DFT results

We ran HSEsol on RuPdGa2 (Fm-3m) and found that its calculated VBM–CBM gap is 0.0 eV.
We ran r²SCAN on Rb8Pt2AsP3 (Cm) and found that its E_f is -0.5 eV/atom.
We ran r²SCAN on Cs2PbGeSb2 (Cm) and found that its hole conductivity effective mass (directional harmonic mean) is 0.256 m_0 and its energy of mixing ΔE_mix (reference states: CsGeSb and CsPbSb, both in space group P63mc) is 15.77 meV atom⁻¹.
We ran SCAN+rVV10 on a sheet of MgSnO2 (Pmm2) (2 layers) (remark: doubtful) and found that its electron affinity is 2.1 eV.
We ran r²SCAN on BaBePH (P3m1) and found that its average volume per atom is 17 A^3/atom.
We ran SCAN+rVV10 on Bi_Te (site 2 of 4) in TiMo2Se2Te4 (P3m1) (1 out of 16) (remark: doubtful: the cell isn't fully relaxed) and found that its calculated energy gap between occupied and unoccupied states is 0.000 eV.
When Cu_Pt (site 1 of 4) in RuRh4Pt7 (P-3m1) (14.3% Cu-doped) is calculated with DFT-LDA, the D(E) averaged from about 0.4 eV below to about 0.4 eV above E_F is 1.391 states/eV per atom.
When BaSe3 (P21212) is calculated with DFT-LDA, the calculated largest gap near E_F is 0.405 eV and the calculated energy gap between occupied and unoccupied states is 0.405 eV. Measurements on BaSe3 (P-421m) find a band gap of 1.6 eV (powder, optical absorption edge).